First-principles data

compound & symmetry & system & theory & volume [Å³/atom] & experiment \\
\hline
CaFeSi$_{2}$O$_{6}$ & C2/c, No. 15 & collinear AFM, moments changing sign from one (001) plane to the next & r²SCAN & 11.3 & CaFeSi2O6 (C2/c): volume = 11.27 Å³/atom (diffraction) \\
TiNiB & P$\bar{3}$m1, No. 164 & - & GAM & 11.1 & - \\